DFT results

Ba3ScPt4 (space group P4/mmm) by SevenNet-0 (machine-learned potential) -> volume per atom 26.0 Å³/atom
CI2OS (space group P21/c) by HSE06+D3(BJ) -> volume per atom 27.5 Å³/atom
Sn4SSe6Te (space group P3m1) by rVV10 -> volume per atom 27.3 Å³/atom
Pb3Zn2S5 (space group R3m) by r2SCAN+rVV10 -> volume per atom 24.2 Å³/atom
Mg3Zn3S2Se4 (space group Cm) by HSE -> volume per atom 23.5 Å³/atom
CoV2S6 (space group C2/m) by rev-vdW-DF2 -> volume per atom 16.9 Å³/atom
PuRh3 (space group Pm-3m), +3% biaxial strain in the (110) plane by r²SCAN -> volume per atom 16.2 Å³/atom; vs measured: unstrained PuRh3 (Pm-3m): volume = 16.51 Å³/atom (diffraction)
BaSrGa2 (space group P21/m) by PET-MAD-S 1.6 (machine-learned potential) -> volume per atom 37.1 Å³/atom
ScBN2 (space group P3m1) by r²SCAN -> volume per atom 10.2 Å³/atom
Y2GaAl4Si (space group Amm2), -1.5% biaxial strain in the (001) plane by HSE -> volume per atom 18.8 Å³/atom
NaCaSb (space group F-43m) by HSE -> volume per atom 33.4 Å³/atom
InSb4Al2N7 (space group R3m) by GGA-PBEsol -> volume per atom 15.3 Å³/atom
TlSbF6 (space group R-3) by PET-MAD-S 1.6 (machine-learned potential) -> volume per atom 16.2 Å³/atom
C2N2 (space group Pbca), -1% biaxial strain in the (001) plane by HSE06+D3 -> volume per atom 17.3 Å³/atom
Gd4BiSbO4 (space group P4/mmm) by r²SCAN -> volume per atom 20.6 Å³/atom
Ti2CoAg (space group I4/mmm) by GGA-PBEsol -> volume per atom 14.7 Å³/atom
In6S7 (space group P21/m) by GGA-PBEsol -> volume per atom 22.6 Å³/atom; vs measured: volume = 22.86 Å³/atom (diffraction)
AuSi (space group P63/mmc) by r2SCAN+SOC -> volume per atom 17.7 Å³/atom
TiRh4Al5 (space group P4/mmm), -2.25% biaxial strain in the (001) plane by PET-OMat-S (machine-learned potential) -> volume per atom 13.8 Å³/atom
YCoIr4 (space group Cmmm), at 10 GPa by r²SCAN -> volume per atom 15.7 Å³/atom
Mo2RhPt (space group Cmmm) by LAK -> volume per atom 15.4 Å³/atom
Sr2Cu2MgO2Se2 (space group I4/mmm), at 16 GPa by PET-OMat-S (machine-learned potential) -> volume per atom 14.6 Å³/atom
CsRbH2Cl4 (space group I422), at 1.5 GPa by GGA-PBEsol -> volume per atom 25.0 Å³/atom
Ga2BiO5 (space group C2/c) by r²SCAN -> volume per atom 11.9 Å³/atom